Calculations on MnFeNi10 (C2/m) with r2SCAN yield a lowest optical phonon at the zone centre (negative if imaginary) of 140.4 cm⁻¹.
Calculations on La3RuZn2 (P4/mmm) (-2.4% (001) biaxial strain, out-of-plane dimension fixed) with PBEsol yield a lowest optical phonon at the zone centre (negative if imaginary) of 48.24 cm⁻¹.
Calculations on Sr2AuGe (Amm2) with PET-OMAD-S (machine-learned potential) yield a lowest optical phonon at the zone centre (negative if imaginary) of 64.13 cm⁻¹.
With HSE06+D3(BJ), we obtain for Al4S4TeSe (Cm) a lowest optical phonon at the zone centre (negative if imaginary) of 55.52 cm⁻¹.
With PBEsol, we obtain for reidite (ZrSiO4) (I41/a) a lowest optical phonon at the zone centre (negative if imaginary) of 197.5 cm⁻¹, a mean electronic relative permittivity of 4.591, a long-wavelength refractive index (mean over directions) of 2.143 and a birefringence (extraordinary less ordinary index) of -0.012. In the lab, ZrSiO4 (phase not stated) shows an electronic permittivity of 3.8 (from refractive index squared). In the lab, ZrSiO4 (zircon, I41/amd) shows a refractive index of 1.926 (at 589 nm, natural mineral) and a size of the birefringence of 0.055 (single crystal, visible).
Calculations on FrLiHgS2 (I-4m2) (shear strain of +2.25% between the [110] and [001] directions) with r2SCAN yield a lowest optical phonon at the zone centre (negative if imaginary) of 38.71 cm⁻¹, a mean electronic relative permittivity of 5.160 and a long-wavelength refractive index (mean over directions) of 2.272.
Calculations on In3Ga3AlAs7 (R3m) with SevenNet-l3i5 (machine-learned potential) yield a lowest optical phonon at the zone centre (negative if imaginary) of 26.46 cm⁻¹.
Calculations on L12 ScRh3 with PBEsol yield a lowest optical phonon at the zone centre (negative if imaginary) of 155.0 cm⁻¹, an electron-phonon coupling constant λ of 0.426 and an electrons' mean free path at 300 K of 6.183 nm.
Calculations on beta-C2H2O4 (P = 4 GPa) with rVV10 yield a lowest optical phonon at the zone centre (negative if imaginary) of 96.08 cm⁻¹.
With PET-OMAD-S (machine-learned potential), we obtain for Ta2VN3 (Cm) a lowest optical phonon at the zone centre (negative if imaginary) of 168.6 cm⁻¹.
Calculations on SnPt2S4Se2 (P3m1) (-3% uniaxial strain along [1-100]) with HSE06+D3(BJ) yield a lowest optical phonon at the zone centre (negative if imaginary) of 28.41 cm⁻¹.
Calculations on In3GaP3As (Cm) (+2.4% (001) biaxial strain, out-of-plane dimension fixed) with HSE06 yield a lowest optical phonon at the zone centre (negative if imaginary) of 58.00 cm⁻¹.
With PET-OMat-S (machine-learned potential), we obtain for SrTiNiAs2 (I-4m2) a lowest optical phonon at the zone centre (negative if imaginary) of 92.83 cm⁻¹.
With r2SCAN, we obtain for B3 AlAs (biaxial ε∥ = +1%, (111) plane) a lowest optical phonon at the zone centre (negative if imaginary) of 349.8 cm⁻¹, a mean electronic relative permittivity of 8.280, a long-wavelength refractive index (mean over directions) of 2.877 and a birefringence (extraordinary less ordinary index) of -0.021. In the lab, unstrained AlAs (F-43m) shows an electronic permittivity of 8.16. In the lab, unstrained AlAs (zincblende, F-43m) shows a refractive index of 3.178 (at 573 nm).
With PBEsol, we obtain for BaNiIn (P-6m2) a lowest optical phonon at the zone centre (negative if imaginary) of 67.74 cm⁻¹.
With MACE-MPA-0+D3(BJ) (machine-learned potential), we obtain for Cs4KCuO2Te (P4/mmm) a lowest optical phonon at the zone centre (negative if imaginary) of 27.51 cm⁻¹.